DFT results

MACE-MPA-0 (machine-learned potential) run on orthorhombic SrNiPdInSi in Pma2, no. 28 finished: shear modulus (Hill average) = 31.05 GPa, Young's modulus (Hill average) = 81.75 GPa, Poisson's ratio (Hill average) = 0.317, longitudinal speed of sound in a polycrystal = 4.182 km/s, transverse speed of sound in a polycrystal = 2.167 km/s, elastic Debye temperature = 266.6 K
rev-vdW-DF2 run on H2MnO2 in C2/m finished: volume = 8.8 Å³/atom; vs measured: H2MnO2 (P-3m1): volume 8.20 Å³/atom (300 K, diffraction)